{"compound": "ordered Mg0.4Hg0.4Zn0.2Te", "space_group": "R3m", "method": "PBEsol", "elastic Debye temperature θD [K]": 160.6}
{"compound": "La3FeBi", "space_group": "R3m", "system": "+2% biaxial strain in the (0001) plane, other dimensions held", "method": "HSE06", "lowest zone-centre optic mode frequency (negative when imaginary) [cm⁻¹]": -92.48}
{"compound": "TaNbP2", "space_group": "Pmm2", "method": "r²SCAN-L", "electronic density of states near the Fermi level (within about 0.2 eV) [states/eV per atom]": 0.106}
{"compound": "ordered Cs0.5Rb2.5CO3F", "space_group": "Pm", "method": "vdW-DF2", "volume per atom [Å3/atom]": 20.1}
{"compound": "TiPdNiAl", "space_group": "F-43m", "method": "r2SCAN", "E_form [eV per atom]": -0.67}
{"compound": "CsCl-type ZrRu", "method": "HISS", "volume per atom [Å3/atom]": 17.1, "observed": "volume 17.21 Å³/atom (diffraction)"}
{"compound": "RbBa2O6At", "space_group": "R-3", "method": "BEEF-vdW", "E_form [eV per atom]": -1.75}
{"compound": "ordered Si0.5Ge0.5", "space_group": "P-6m2", "method": "PET-OMat-S (machine-learned potential)", "volume per atom [Å3/atom]": 22.0}
{"compound": "CsIn2ClBr2", "space_group": "I4/mmm", "method": "PBEsol", "remark": "without LO-TO splitting", "highest-frequency Γ mode without LO–TO splitting [cm⁻¹]": 135}
{"compound": "ZrMo2NbN4", "space_group": "P4/mmm", "system": "on the lattice of ZrTi2NbN4", "method": "r2SCAN", "mean distance to the closest neighbouring atom [Å]": 2.169, "average of the 6 shortest interatomic distances from the Mo site [Å]": 2.194}
{"compound": "PbCd2SeS2", "space_group": "Cm", "method": "rev-vdW-DF2", "volume per atom [Å3/atom]": 29.9}
{"compound": "Mn2FePt9", "space_group": "P-3m1", "method": "r2SCAN", "elastic stiffness constant C13 [GPa]": 154.7, "elastic stiffness constant C33 [GPa]": 391.9, "elastic stiffness constant C44 [GPa]": 82.04, "largest on-site spin moment [μ_B]": 4.144, "isotropic Poisson ratio (VRH)": 0.324, "longitudinal wave speed cL in a polycrystal [km/s]": 4.492}
{"compound": "sodium metagallate", "space_group": "R-3m", "system": "+3% biaxial strain in the (0001) plane", "method": "PBEsol", "strain energy Es [meV atom⁻¹]": 18.49, "average in-plane normal stress (+ tensile, − compressive) [GPa]": 9.356}
{"compound": "PbBrI", "space_group": "R-3m", "system": "at 1 GPa", "method": "rVV10", "lowest zone-centre optic mode frequency (negative when imaginary) [cm⁻¹]": 23.34}
{"compound": "TiPtAl2", "space_group": "P4/mmm", "system": "on the lattice of TiNiAl2", "method": "HSE06", "theoretical Eg [eV]": 0.00}
{"compound": "CuAu-ordered CuAlSe2", "space_group": "P-4m2", "method": "LDA", "lowest zone-centre optic mode frequency (negative when imaginary) [cm⁻¹]": 54.64}
{"compound": "CsNaPdH2", "space_group": "R3m", "method": "AM05", "volume per atom [Å3/atom]": 25.9}
{"compound": "B2 MnPd", "system": "+1.2% biaxial strain in the (001) plane", "method": "MACE-MPA-0 (machine-learned potential)", "remark": "not the ground state", "strain energy Es [meV atom⁻¹]": 1.030, "average in-plane normal stress (+ tensile, − compressive) [GPa]": 0.958}
{"compound": "Y2AlAg", "space_group": "Fm-3m", "method": "PBEsol", "E_form [eV per atom]": -0.37}
{"compound": "SrCaMgAsSb", "space_group": "Cmc21", "method": "r2SCAN", "polycrystalline shear modulus in the Voigt-Reuss-Hill approximation [GPa]": 26.29, "Hill-averaged Young's modulus [GPa]": 65.01, "isotropic Poisson ratio (VRH)": 0.236, "longitudinal wave speed cL in a polycrystal [km/s]": 4.418, "S-wave velocity of the polycrystalline material [km/s]": 2.596}
{"compound": "CuGa2AsSe2", "space_group": "I-4m2", "method": "PET-MAD-S 1.6 (machine-learned potential)", "polycrystalline shear modulus in the Voigt-Reuss-Hill approximation [GPa]": 31.85, "Hill-averaged Young's modulus [GPa]": 81.80, "elastic stiffness constant C11 [GPa]": 112.6, "elastic stiffness constant C12 [GPa]": 26.57, "elastic stiffness constant C13 [GPa]": 49.38, "elastic stiffness constant C33 [GPa]": 92.24}
{"compound": "Zr2P2O", "space_group": "C2/m", "method": "MACE-MPA-0 (machine-learned potential)", "lowest zone-centre optic mode frequency (negative when imaginary) [cm⁻¹]": 82.56}
{"compound": "In3AlN2SbP", "space_group": "Cm", "method": "optB88-vdW", "remark": "doubtful: it includes the strain energy of another functional's geometry", "alloy formation enthalpy from the Cm parent compounds In3AlN2P2 and In3AlN2Sb2 [meV atom⁻¹]": 31.95}
{"compound": "TiIrRhCu", "space_group": "Pmmm", "method": "LDA", "electronic density of states near the Fermi level (within about 0.2 eV) [states/eV per atom]": 0.837, "average band velocity magnitude at EF [10⁵ m/s]": 2.971}
{"compound": "TaIr3", "space_group": "P63/mmc", "system": "on the lattice of TaNi3", "method": "HSE06", "electronic density of states near the Fermi level (within about 0.2 eV) [states/eV per atom]": 0.220}
{"compound": "ordered In2.5Ga0.5NBi2", "space_group": "C2", "method": "r2SCAN", "remark": "doubtful", "electronic density of states near the Fermi level (within about 0.4 eV) [states/eV per atom]": 0.361}
{"compound": "CdScGaSe2Te2", "space_group": "C2", "method": "PBEsol", "polycrystalline shear modulus in the Voigt-Reuss-Hill approximation [GPa]": 9.23, "Hill-averaged Young's modulus [GPa]": 24.71, "isotropic Poisson ratio (VRH)": 0.339, "longitudinal wave speed cL in a polycrystal [km/s]": 2.760, "S-wave velocity of the polycrystalline material [km/s]": 1.363}
{"compound": "Sc2SSe2", "space_group": "Immm", "system": "at 2 GPa", "method": "HSE12", "theoretical Eg [eV]": 1.40}
{"compound": "Ti2ZnGa", "space_group": "P4/mmm", "method": "HSE06", "elastic stiffness constant C13 [GPa]": 104.1, "elastic stiffness constant C33 [GPa]": 156.4, "elastic stiffness constant C44 [GPa]": 110.0, "isotropic Poisson ratio (VRH)": 0.313, "longitudinal wave speed cL in a polycrystal [km/s]": 5.560, "S-wave velocity of the polycrystalline material [km/s]": 2.901}
{"compound": "Ag2Al2SeS3", "space_group": "C2", "method": "MACE-MPA-0 (machine-learned potential)", "lowest zone-centre optic mode frequency (negative when imaginary) [cm⁻¹]": 33.24}
{"compound": "Ga2AlP2As", "space_group": "I-4m2", "method": "HSE06", "theoretical Eg (direct) [eV]": 2.272}
{"compound": "Zr5Co", "space_group": "P4/mmm", "system": "+4.5% shear strain between [100] and [001]", "method": "PET-OMat-S (machine-learned potential)", "remark": "without LO-TO splitting", "highest-frequency Γ mode without LO–TO splitting [cm⁻¹]": 189}